First-principles data

With DFT-r2SCAN, we obtain for Ga3BP4 (P-4m2, no. 115) a lowest optical phonon at the zone centre (negative if imaginary) of 95.12 cm⁻¹, a mean lattice thermal conductivity at 300 K of 37.64 W/(m K), a lattice thermal conductivity across the c axis at 300 K of 40.29 W/(m K), a lattice thermal conductivity along the c axis at 300 K of 32.35 W/(m K) and a mean lattice thermal conductivity at 300 K with a single isotope of each element of 39.77 W/(m K).
With RPA@r²SCAN, we obtain for NaLiS (P4/nmm, no. 129) an energy of formation of -1.5 eV per atom.
Calculations on TaAu (Pmma, no. 51) with DFT-r2SCAN yield an energy of formation of 0.0 eV per atom.
Experiment gives unstrained WN2 (R-3m) a volume of 13.18 Å³/atom (diffraction). Calculations on tungsten dinitride (WN2) (P-6m2, no. 187) (+1.2% biaxial strain parallel to (10-10)) with WC yield a volume of 10 Å³ per atom.